Q: What does DFT-r2SCAN give for Mn4CoIr7 (C2) (remark: not the ground state)?
A: The net spin moment is 0.99 μB per atom.

Task: estimate the DFT-r2SCAN result for Ti3Pt4Bi4 (I-42m) (+2% biaxial strain in the (100) plane).
Answer: mean atomic volume 23.2 Å³ per atom

Task: estimate the vdW-DF2 result for MoTiSSe3 (Pm) (remark: doubtful: it includes the strain energy of another functional's geometry).
Answer: enthalpy of formation -0.76 eV/atom

Task: estimate the DFT-HSE06 result for tetragonal strontium zirconate (I4/mcm) (at 12 GPa).
Answer: mean atomic volume 13.0 Å³ per atom
When SrZrO3 (Pnma) at ambient pressure is measured, the volume is 13.79 Å³/atom (diffraction).

Q: What does DFT-PBEsol give for KAlTe2 (P4_2/m) (+1.5% biaxial strain in the (001) plane)?
A: The mean atomic volume is 47.3 Å³ per atom.

Q: What does MS-B86bl give for Tl2MnSiTe4 (I-42m)?
A: The net spin moment is 0.00 μB per atom.

Q: What does DFT-PBEsol give for Lu2GeSe (R-3m) (on the lattice of Lu2SiSe)?
A: The elastic constant C13 is 55.01 GPa, the elastic constant C33 is 132.1 GPa, the elastic constant C44 is 71.09 GPa, the Poisson's ratio (Hill) is 0.248, the longitudinal sound velocity vl (polycrystalline) is 3.889 km/s and the transverse sound velocity vt of the polycrystalline aggregate is 2.252 km/s.

Q: What does PBEsol+SOC give for VFeIr2 (Pmmm)?
A: The net spin moment is 0.62 μB per atom.

Task: estimate the DFT-HSE06 result for Cu2MnGeS4 (I-42m).
Answer: maximum spin magnetic moment on a single atom 4.469 μB
Experiment gives Cu2MnGeS4 (Pmn21) an ordered moment of 4.3 μB (for Mn, neutron diffraction).

Q: What does optB88-vdW give for TiSi3NbC5 (P3m1) (+1% uniaxial strain along [0001])?
A: The DOS within ~0.2 eV of EF is 0.308 states/eV per atom.

Q: What does OFR2 give for HfTe (P-6m2)?
A: The mean atomic volume is 22.9 Å³ per atom.

Task: estimate the rev-vdW-DF2 result for In2AlGa3Se6 (P-1) (P-1 order with 40% unlike pairs).
Answer: enthalpy of formation -0.54 eV/atom

Q: What does DFT-r2SCAN give for a 2D sheet of vanadium(III) oxychloride?
A: The a is 3.328 Å, the unit cell dimension b is 3.761 Å, the average nearest-neighbour interatomic distance is 2.103 Å, the thickness between the outermost atoms is 5.234 Å, the distance from chlorine to the closest atom in its first coordination shell is 2.375 Å and the distance from Cl to its farthest first-shell neighbor is 2.375 Å.

Q: What does DFT (LDA) give for RhAg7 (Fm-3m)?
A: The DOS within ~0.4 eV of EF is 0.461 states/eV per atom.

Q: What does DFT-r2SCAN give for MnRhCoGe (F-43m) (-2% uniaxial strain along [111])?
A: The net spin moment is 1.26 μB per atom.
In the lab, MnRhCoGe (LiMgPdSn-type (Y-type) cubic Heusler, F-43m) shows a saturation moment per atom of 1.225 μB (5 K, vibrating sample magnetometry up to 50 kOe).

Q: What does PET-OMat-S+D3(BJ) (machine-learned potential) give for GaS2 (P-1) (remark: doubtful: it relaxed to a cell whose proportions differ from the given one's by over 8%)?
A: The enthalpy of formation is -0.56 eV/atom.

Q: What does DFT-PBEsol give for LaCuSe3 (R-3c)?
A: The mean atomic volume is 21.5 Å³ per atom.

Q: What does rev-vdW-DF2 give for lead metasilicate (Pmmn)?
A: The absorption edge at α = 10 μm⁻¹ is 3.864 eV, the reflectivity R(λ = 589 nm) is 15.77 %, the refractive index at 589 nm is 2.317, the imaginary part of the refractive index at 589 nm is 0.000, the refractive index at 193 nm is 2.355 and the imaginary part of the refractive index at 193 nm is 1.121.
Experimentally, PbSiO3 (monoclinic) has a refractive index of 1.961 (at 589 nm, anisotropic crystal).

Task: estimate the MACE-MPA-0 (machine-learned potential) result for Cd3SnSSe3 (Cm).
Answer: compression modulus 55 GPa

Q: What does HISS give for Fe3Pt12Al (P4/mmm) (+2.25% biaxial strain in the (001) plane)?
A: The computed band gap is 0.00 eV.

Task: estimate the optPBE-vdW result for ZnNiPd6 (P4/mmm).
Answer: DOS within ~0.2 eV of EF 1.504 states/eV per atom, spin polarization near EF -26.98 % and maximum spin magnetic moment on a single atom 0.438 μB

Task: estimate the r2SCAN+rVV10 result for HgSnSeTe (Amm2) (on the lattice of PbSnSeTe).
Answer: average nearest-neighbour interatomic distance 2.799 Å and ⟨d⟩ from the Hg site to its 5 NNs 3.098 Å

Q: What does PBEsol+SOC give for NpSi3 (P4/mmm)?
A: The computed band gap is 0.00 eV.

Task: estimate the DFT-r2SCAN result for HfZr2Mg3 (I4/mmm).
Answer: a 4.948 Å, lattice parameter c 21.07 Å, density 5.587 g/cc, average nearest-neighbour interatomic distance 3.023 Å, distance from magnesium to the closest atom in its first coordination shell 3.019 Å and distance from Mg to its farthest first-shell neighbor 3.043 Å